DFT results

LAK predicts that a two-dimensional (2D) nanosheet of WMoSe$_4$ (+1.2% in-plane uniaxial strain perpendicular to the shortest lattice vector) has an EA of 3.68 eV.
PW91 predicts that TaNbAsP [Cm, No. 8] (-1.5% axial strain in the [010] direction) has a computed E$_{gap}$ of 0.00 eV.
DFT (PBEsol) predicts that GeSi$_3$O$_8$ [P2/m, No. 10] has an effective mass of electrons of 0.44 mₑ.
DFT (PBE) predicts that ZrReS2Te2 [P-6m2] has an electronic density of states near the Fermi level (within about 0.2 eV) of 0.904 states/eV per atom and a largest atomic spin magnetic moment of 0.000 μ_B.
MACE-MPA-0+D3(BJ) (machine-learned potential) gives Mg$_3$Zn$_2$O$_5$ [R$\bar{3}$m, No. 166] (+3% axial strain in the [0001] direction) a V/N of 9.8 Å3/atom.
GW (G₀W₀@PBE) gives MgZnO$_2$ [P3m1, No. 156] (-4.5% biaxial strain in (0001), no Poisson relaxation) a computed E$_{gap}$ of 3.87 eV. In experiments on MgZnO2 (alloy, P63mc), the band gap is 4.5 eV (film).
DFT (PBEsol) gives PtCu$_6$ [R$\bar{3}$m, No. 166] (under 2.5 GPa pressure) a computed E$_{gap}$ of 0.00 eV.
revPBE gives TaW$_2$Mo$_3$C$_6$ [P3m1, No. 156] an electronic density of states near the Fermi level (within about 0.4 eV) of 0.286 states/eV per atom.